## alpha-MnO2
r²SCAN+U results
calculated energy band gap: 1.87 eV
lab value: band gap 1.3 eV (α)

## orthorhombic GeSCl2 in Pnna, no. 52
HSE06 hybrid DFT results
calculated energy band gap: 4.20 eV

## tetragonal Mn2RaP2 in I4/mmm, no. 139
HSE06 hybrid DFT results
calculated energy band gap: 1.13 eV

## Gd3Y5O12 in R-3
HSE06 hybrid DFT results
calculated energy band gap: 5.46 eV

## Zr7TiO16 in P1
HSEsol results
calculated energy band gap: 4.82 eV

## rhombohedral Al16Ta8C21 in R3m, no. 160, treated as non-magnetic
r2SCAN meta-GGA results
calculated energy band gap: 0.00 eV

## cubic Sc16PdMg7O32 in P-43m, no. 215
r²SCAN0 results
calculated energy band gap: 3.77 eV

## monoclinic Ge5TeSe4 in C2/m, no. 12
HSE06 hybrid DFT results
calculated energy band gap: 0.29 eV

## β-AlAgO2
HSE06 hybrid DFT results
calculated energy band gap: 2.39 eV
lab value: band gap 2.95 eV (powder)

## rhombohedral Bi2Se2S in R-3m, no. 166
HSE06 hybrid DFT results
calculated energy band gap: 0.87 eV

## GeO in P212121
HSE06 with spin-orbit coupling results
calculated energy band gap: 1.63 eV

## Ag2WSe4 in I-42m
DD-r²SCANH with spin-orbit coupling results
calculated energy band gap: 1.87 eV

## monoclinic SnTi3O7 in P2_1, no. 4
HSE06 hybrid DFT results
calculated energy band gap: 2.44 eV

## Ag8Ga7AlO16 in C2/m
r²SCANh results
calculated energy band gap: 1.99 eV

## Ag2CdSiTe2S2 in C2
HSE06 hybrid DFT results
calculated energy band gap: 1.64 eV

## monoclinic YTaAs2O12S in Cc, no. 9
DD-r²SCANH with spin-orbit coupling results
calculated energy band gap: 7.11 eV

## tetragonal Ir16FeHf15La8 in P-4m2, no. 115
GGA-PBEsol results
calculated energy band gap: 0.00 eV

## orthorhombic CaN6 in Fddd, no. 70
r2SCAN meta-GGA results
calculated energy band gap: 3.90 eV

## tetragonal GaInMgTe4 in I-4, no. 82
HSE06 hybrid DFT results
calculated energy band gap: 2.14 eV

## cubic SrCsH3 in Pm-3m, no. 221
HSE06 hybrid DFT results
calculated energy band gap: 3.85 eV

## tetragonal SnCu2CaSe4 in I-42m, no. 121
HSE06 hybrid DFT results
calculated energy band gap: 1.39 eV

## monoclinic MoScO4 in P2/c, no. 13
r2SCAN meta-GGA results
calculated energy band gap: 0.38 eV

## ScIn3S6 in R-3
DD-r²SCANH with spin-orbit coupling results
calculated energy band gap: 2.47 eV

## triclinic FeGeSi30 in P1, no. 1
HSE06 hybrid DFT results
calculated energy band gap: 1.22 eV